Computed values

Formula & Space group & Case & Theory & Remark & Result & observed \\
\hline
AlTaN2O & #9 & - & PBE & - & lattice constant a 9.955 Å; lattice constant b 6.104 Å; lattice constant c 5.454 Å & - \\
Ga7AlN2P6 & Cm & - & PBE & - & lattice constant a 6.455 Å; lattice constant b 3.727 Å; lattice constant c 24.55 Å & - \\
AuSbV2O7 & #5 & - & PBEsol & - & lattice constant a 7.366 Å; lattice constant b 8.772 Å; lattice constant c 5.205 Å; β of the conventional cell 102.9 ° & - \\
HAl5O8 & #186 & substitutional zinc on the aluminum site (site 2 of 3), substitution level 1/10 & r2SCAN & - & lattice constant a 5.604 Å; lattice constant c 8.883 Å; mean distance from the doped site to its 6 nearest neighbours 2.050 Å; change in volume per atom 2.362 % & - \\
skippenite (Bi2Se2Te) & - & - & r2SCAN+D3(BJ) & - & lattice constant a 4.235 Å; lattice constant c 29.78 Å; density 7.575 g/cm³; mean distance to the nearest neighbour 2.941 Å; mean spacing of the layers 9.927 Å & a = 4.183, c = 29.12 Å (skippenite), density 7.94 g/cm³ (skippenite, calculated from X-ray cell) \\
In3P2As & #156 & - & LDA & - & lattice constant a 4.166 Å; lattice constant c 10.21 Å & - \\
ordered W0.75Mo0.25 & #65 & substitutional chromium on the molybdenum site, dopant: Cr, 25% & PBE & - & lattice constant a 3.163 Å; lattice constant b 4.473 Å; lattice constant c 8.949 Å; mean distance from the doped site to its 8 nearest neighbours 2.723 Å; change in volume per atom -1.403 % & - \\
VSiC2 & #156 & substitutional phosphorus on the carbon site (next to 1 Si and 3 V), dopant: P, 5.56% & PBE & - & lattice constant a 3.129 Å; lattice constant c 5.372 Å; mean distance from the doped site to its 4 nearest neighbours 2.284 Å; change in volume per atom 2.238 % & - \\
ordered GaP0.4As0.2Sb0.4 & #160 & substitutional zinc on the gallium site (next to 1 As and 3 Sb), dopant: Zn, 6.67% & PBEsol & - & lattice constant a 4.038 Å; lattice constant c 50.29 Å; mean distance from the doped site to its 4 nearest neighbours 2.504 Å; change in volume per atom -0.825 % & - \\
InBAsP & Pmn21 & - & PBEsol & - & lattice constant a 3.691 Å; lattice constant b 7.598 Å; lattice constant c 5.325 Å; density 5.149 g/cm³; mean distance to the nearest neighbour 2.125 Å; shortest distance between two atoms 1.952 Å & - \\
Cd2Hg3ZnSe6 & #8 & - & r2SCAN & - & lattice constant a 22.38 Å; lattice constant b 4.291 Å; lattice constant c 7.042 Å; β of the conventional cell 90.12 ° & - \\
Bi2OS2 & #129 & - & r2SCAN+D3(BJ) & - & lattice constant a 3.947 Å; lattice constant c 13.90 Å; density 7.639 g/cm³; mean distance to the nearest neighbour 2.498 Å; mean spacing of the layers 13.90 Å & a = 3.961, c = 13.808 Å (powder XRD) \\
Ge2Si & #156 & substitutional gallium on the silicon site (site 3 of 4), dopant: Ga, 25% & PBEsol & - & lattice constant a 3.965 Å; lattice constant c 19.60 Å; mean distance from the doped site to its 4 nearest neighbours 2.463 Å; change in volume per atom 1.414 % & - \\
wurtzite GaN & P63mc & Cd substituting for Ga, 1 in 18 & PBEsol & - & lattice constant a 3.200 Å; lattice constant c 5.233 Å; mean distance from the doped site to its 4 nearest neighbours 2.170 Å; change in volume per atom 1.966 % & - \\
ordered Ba0.5Sr0.5Si2 & #10 & substitutional aluminum on the silicon site (site 1 of 2), substitution level 1/16 & PBEsol & - & lattice constant a 5.082 Å; lattice constant b 4.049 Å; lattice constant c 6.987 Å; mean distance from the doped site to its 3 nearest neighbours 2.442 Å; change in volume per atom 0.631 % & - \\
InGaO3 & #155 & substitutional nitrogen on the oxygen site (next to 2 Ga and 2 In), dopant: N, 8.33% & PBEsol & - & lattice constant a 5.292 Å; lattice constant c 13.97 Å; mean distance from the doped site to its 4 nearest neighbours 2.094 Å; change in volume per atom 0.895 % & - \\
Ga2Al4PAs5 & #8 & substitutional tin on the arsenic site (site 1 of 5), substitution level 1/15 & PBEsol & - & lattice constant a 14.91 Å; lattice constant b 3.966 Å; lattice constant c 9.588 Å; mean distance from the doped site to its 4 nearest neighbours 2.584 Å; change in volume per atom 1.436 % & - \\
Mg3CuO4 & #221 & substitutional gallium on the copper site, substitution level 1/4 & PBEsol & - & lattice constant a 4.213 Å; mean distance from the doped site to its 6 nearest neighbours 1.999 Å; change in volume per atom 1.075 % & - \\
VMoO2 & #164 & - & PBE & doubtful & lattice constant a 2.736 Å; lattice constant c 5.968 Å & - \\
ordered In0.25Ga0.25Al0.5Sb0.25As0.75 & #6 & - & PBEsol & - & lattice constant a 7.238 Å; lattice constant b 4.147 Å; lattice constant c 7.240 Å & - \\
CaMgHf2P4 & P4/mmm & In substituting for Mg, 1 in 8 & PBE & - & lattice constant a 5.390 Å; lattice constant c 5.362 Å; mean distance from the doped site to its 6 nearest neighbours 2.713 Å; change in volume per atom 0.422 % & - \\
ordered AlP0.5As0.25Sb0.25 & #160 & - & r2SCAN & - & lattice constant a 4.027 Å; lattice constant c 39.60 Å; density 3.284 g/cm³; mean distance to the nearest neighbour 2.423 Å; shortest distance between two atoms 2.371 Å & - \\
ordered Ga0.5Al0.5P0.375As0.625 & #6 & substitutional tin on the gallium site (site 4 of 4), substitution level 1/8 & PBEsol & - & lattice constant a 6.879 Å; lattice constant b 3.977 Å; lattice constant c 12.98 Å; mean distance from the doped site to its 4 nearest neighbours 2.590 Å; change in volume per atom 1.893 % & - \\
ZrCl3 & #193 & substitutional vanadium on the zirconium site, substitution level 1/6 & PBE+D3(BJ) & - & lattice constant a 6.277 Å; lattice constant c 5.987 Å; mean distance from the doped site to its 6 nearest neighbours 2.456 Å; change in volume per atom -1.118 % & - \\